{"formula": "cubic SrF2", "case": "(110)-oriented surface, 8.2 Å thick", "xc": "r2SCAN", "calculated smallest direct gap [eV]": 6.358}
{"formula": "L12 TiZn3", "sg": "Pm-3m", "case": "(111) surface, 6.7 Å film", "xc": "PBEsol", "average nearest-neighbor distance ⟨d_NN⟩ [Å]": 2.678, "film thickness (nucleus to nucleus) [Å]": 4.472, "shortest interatomic distance [Å]": 2.647}
{"formula": "TiCrN2", "sg": "P4/mmm", "xc": "MACE-MPA-0 (machine-learned potential)", "remark": "without LO-TO splitting", "highest-frequency Γ mode without LO–TO splitting [1/cm]": 415}
{"formula": "MoSeTe", "sg": "R3m", "case": "sheet, 2 layers", "xc": "LDA", "remark": "doubtful", "ionization potential (IP) [eV]": 5.43}
{"formula": "orthorhombic MgZn3O4", "sg": "Amm2", "case": "(010)-oriented surface, 7.9 Å thick", "xc": "PBE", "ionization potential (IP) [eV]": 5.85}
{"formula": "RhO2", "sg": "P42/mnm", "case": "(001) surface, 4.6 Å film", "xc": "PBEsol", "calculated energy gap [eV]": 0.00}
{"formula": "Ba2BiSb2", "sg": "C2/m", "case": "neutral Sb vacancy, 25-atom cell, from the pure elements", "xc": "PBEsol", "formation energy [eV]": 1.01}
{"formula": "cubic Al2Ru", "sg": "Fm-3m", "case": "(110)-oriented surface, 12.2 Å thick", "xc": "LDA", "E_vac − E_F [eV]": 4.67}
{"formula": "trigonal BeAl2Ni3", "sg": "P-3m1", "xc": "SevenNet-0 (machine-learned potential)", "bulk elastic modulus [GPa]": 171}
{"formula": "IrPtSi2", "sg": "P21/m", "case": "Ag substituting for Ir, 1 in 8", "xc": "PBEsol", "D(E) averaged from about 0.4 eV below to about 0.4 eV above E_F [states/eV per atom]": 0.189}
{"formula": "MoGeSi", "sg": "Pnma", "case": "neutral Ge-on-Mo antisite, 24-atom cell", "xc": "PBEsol", "average nearest-neighbor outward relaxation at the defect site [Å]": 0.068, "max. displacement of host atoms [Å]": 0.197}
{"formula": "AlSb", "case": "(110)-oriented surface, 10.9 Å thick", "xc": "PBE", "remark": "doubtful: it includes the strain energy of another functional's geometry", "surface energy γ [J/m²]": 0.59}
{"formula": "L12 Ni3Pd", "xc": "PBEsol", "direction-averaged Drude plasma frequency [eV]": 7.000, "orientationally averaged ρλ figure of merit [10⁻¹⁶ Ω m²]": 4.307, "ΔE_mix vs. Fm-3m Ni and Fm-3m Pd [meV per atom]": 31.93, "ν (Hill average)": 0.307, "polycrystalline longitudinal elastic wave velocity v_l [km s⁻¹]": 5.820, "polycrystalline transverse sound velocity [km s⁻¹]": 3.068}
{"formula": "GeSiO4", "sg": "Cmmm", "case": "N substituting for O (next to 2 Ge and 1 Si), under -1% of biaxial strain in the (001) plane ({001} on the underlying tetragonal axes), 3.12% N", "xc": "PBEsol", "net magnetic moment of the simulation cell (spin only) [μB]": 0.999}
{"formula": "tetragonal Fe", "sg": "I4/mmm", "xc": "PBE", "D(E) averaged from about 0.4 eV below to about 0.4 eV above E_F [states/eV per atom]": 1.273, "largest single-site spin moment (m_max) [μB]": 1.586, "experimental value": "Fe (γ (fcc)): ordered moment 0.7 μB (for Fe, precipitates in fcc copper, 1.5-4.6 K, neutron diffraction)"}
{"formula": "half-Heusler MgCuSn", "case": "Al(Mg), 1 in every 8 substituted", "xc": "PBEsol", "D(E) averaged from about 0.4 eV below to about 0.4 eV above E_F [states/eV per atom]": 0.311}
{"formula": "monoclinic SnPb2Mg3Se6", "sg": "C2/m", "case": "(010)-oriented surface, 18.5 Å thick", "xc": "revTPSS", "ionization potential (IP) [eV]": 4.00}
{"formula": "monoclinic ScAlN2", "sg": "Cm", "case": "Ti(Sc) (site 3 of 3), 1 in every 6 substituted", "xc": "PBEsol", "net magnetic moment of the simulation cell (spin only) [μB]": 1, "largest single-site spin moment (m_max) [μB]": 0.409}
{"formula": "trigonal HfZr2N3", "sg": "P-3m1", "xc": "PBE", "D(E) averaged from about 0.2 eV below to about 0.2 eV above E_F [states/eV per atom]": 0.317, "Voigt–Reuss–Hill shear modulus [GPa]": 153.9, "E_VRH [GPa]": 384.3, "single-crystal elastic constant C11 [GPa]": 451.6, "single-crystal elastic constant C12 [GPa]": 141.2, "single-crystal elastic constant C13 [GPa]": 171.8}
{"formula": "cubic YCu", "sg": "Pm-3m", "case": "(110)-oriented surface, 12.1 Å thick", "xc": "PET-OMat-S (machine-learned potential)", "surface energy γ [J/m²]": 0.91}
{"formula": "monoclinic Mo2V2Se3Te5", "sg": "Pm", "case": "atomically thin sheet, 1-layer", "xc": "RPBE", "calculated energy gap [eV]": 0.00}
{"formula": "HfZrMo4", "sg": "F-43m", "case": "neutral C interstitial, 24-atom cell, from the pure elements", "xc": "PBE", "formation energy [eV]": 1.09}
{"formula": "triclinic Si6Ge3CSn2", "sg": "P1", "case": "neutral C(Ge) (next to 1 C), 36-atom host supercell", "xc": "r2SCAN", "calculated energy gap between occupied and unoccupied states [eV]": 0.163}
{"formula": "K3ScV2O8", "sg": "P-3m1", "xc": "CHGNet 0.3.0 (machine-learned potential)", "volume per atom [Å^3/atom]": 16.2, "experimental value": "volume 15.36 Å³/atom (293 K, diffraction)"}
{"formula": "orthorhombic Ru2PAs", "sg": "Pmn2_1", "case": "(010)-oriented surface, 5.6 Å thick", "xc": "WC", "remark": "doubtful: it includes the strain energy of another functional's geometry", "surface energy γ [J/m²]": 2.10}
{"formula": "monoclinic AgAl5", "sg": "P2/m", "xc": "EAM (force field)", "volume per atom [Å^3/atom]": 16.6}
{"formula": "CrB-type CaSi", "case": "(001)-oriented surface, 7.7 Å thick", "xc": "revPBE+D3(BJ)", "E_vac − E_F [eV]": 3.48}
{"formula": "TiBr3", "sg": "P-1", "case": "sheet, 1 layer", "xc": "PBE+D3(BJ)", "net magnetization [Bohr magnetons per atom]": 0.25}
{"formula": "alpha-Zr", "sg": "P6_3/mmc", "case": "(0001)-oriented surface, 7.7 Å thick", "xc": "LDA", "remark": "doubtful: it includes the strain energy of another functional's geometry", "surface energy γ [J/m²]": 1.84, "experimental value": "Zr (α (hcp), P63/mmc): mean surface energy 1.9 J/m²"}
{"formula": "monoclinic HfZrS4", "sg": "P2/m", "case": "neutral Zr(Hf), pure-element reservoirs, 24-atom supercell", "xc": "PBE+D3(BJ)", "formation energy [eV]": 0.10}
{"formula": "monoclinic ScAlO3", "sg": "C2/m", "case": "(100)-oriented surface, 18.5 Å thick", "xc": "rigid-ion Morse (force field)", "surface energy γ [J/m²]": 1.01}
{"formula": "hexagonal Sn3Ge3N8", "sg": "P-6", "xc": "PBEsol", "lattice constant a [Å]": 8.415, "c [Å]": 3.244, "mass density [g cm⁻³]": 5.726, "average nearest-neighbor distance ⟨d_NN⟩ [Å]": 1.898, "average bond length from N to its 3 closest atoms [Å]": 1.947}